Compound  Space group  System  Theory  Result  measured
MgTe  F-43m  -2% biaxial strain in the (111) plane  WC  volume per atom 33 Å^3/atom  unstrained MgTe (P63mc): volume 32.42 Å³/atom (diffraction)
Sr2AlO3H  I4mm  ε_biax = +1.5% in the (110) plane  r²SCAN+rVV10  volume per atom 13 Å^3/atom  -
Cu2InBTe2Se2  P1  -  HSE06  volume per atom 23 Å^3/atom  -
fluorite-type PtAl2  Fm-3m  -  r2SCAN  lattice parameter a 5.904 angstrom; ρ 8.037 g/cm3; mean nearest-neighbor separation 2.557 angstrom  a = 5.92 Å (cF12), density 7.963 g/cm³ (X-ray)